{"formula": "Al3 B1 Co6 Y2", "sg": "P-6m2", "case": "uniaxially strained by -3% along [0001]", "xc": "PBEsol", "remark": "doubtful", "energy relative to the unstrained cell [meV/atom]": 4.400}
{"formula": "C10H18", "sg": "P21/c", "case": "external pressure of 1.5 GPa", "xc": "SCC-DFTB+LJ (tight binding)", "mean electron mass [electron masses]": 1.82}
{"formula": "As2 Cr1 Ru1", "sg": "Pmc21", "xc": "r2SCAN", "net moment [μB per atom]": 0.74}
{"formula": "Ag1 Au9 In2", "sg": "I4/mmm", "case": "I4/mmm ordered phase, 56% dissimilar pairs", "xc": "r2SCAN", "density [g/cm³]": 16.13, "mean distance to the nearest neighbour [Å]": 2.927, "lattice constant a [Å]": 5.870, "lattice constant c [Å]": 25.22}
{"formula": "rhombohedral vanadium sesquioxide", "case": "+0.5% biaxial strain parallel to (11-20)", "xc": "MS-B86bl", "density of states within about 0.2 eV of the Fermi level [states/eV per atom]": 0.351, "spin polarisation near the Fermi level [%]": 100, "largest spin moment on one atom [μB]": 1.916, "experiment": "unstrained V2O3 (R-3c): ordered moment = 1.2 μB (for V)"}
{"formula": "CaSc2O4 (calcium scandate)", "sg": "Pnma", "case": "external pressure of 20 GPa", "xc": "rigid-ion Morse (force field)", "volume [Å³ per atom]": 10.8, "experiment": "CaSc2O4 (Pnma) at ambient pressure: volume = 12.20 Å³/atom (diffraction)"}
{"formula": "Ag1 Al1 Sn1 Te4", "sg": "I-4", "xc": "MACE-MPA-0 (machine-learned potential)", "volume [Å³ per atom]": 34.7}
{"formula": "Ge3 Mg4 N8 Si1", "sg": "P-4", "xc": "HSE06", "volume [Å³ per atom]": 11.4}
{"formula": "beta-oxygen", "sg": "R-3m", "case": "-2% biaxial strain parallel to (0001)", "xc": "r2SCAN+D3(BJ)+SOC", "net moment [μB per atom]": 1.00}
{"formula": "Au3 Cu1", "sg": "Imm2", "xc": "HSE06", "remark": "doubtful: it includes the strain energy of another functional's geometry", "energy relative to the Pmmn structure [meV/atom]": 28.40}
{"formula": "ordered HgSe0.5Te0.5", "sg": "I212121", "xc": "r2SCAN", "volume [Å³ per atom]": 32.5}
{"formula": "Hg6 S3 Se2 Te1", "case": "two-dimensional crystal, biaxial strain ε_∥ = +1.6%", "xc": "LDA", "mean electron mass [electron masses]": 0.22}
{"formula": "ordered ScSi1.5Ge0.5", "sg": "Pm", "xc": "r2SCAN", "energy of formation [eV per atom]": -0.53}
{"formula": "RbPrSe2", "sg": "R-3m", "case": "+2.4% biaxial strain in the (10-10) plane", "xc": "PBEsol", "volume [Å³ per atom]": 32.5, "experiment": "unstrained RbPrSe2 (R-3m): volume = 32.34 Å³/atom (153 K, diffraction)"}
{"formula": "Br6 Na2 Pd1", "sg": "R-3", "xc": "HSE06+D3(BJ)", "energy of formation [eV per atom]": -1.12}
{"formula": "Al2 Au2 Sc3 Zn2", "sg": "Cm", "xc": "r2SCAN+SOC", "density of states within about 0.2 eV of the Fermi level [states/eV per atom]": 0.447}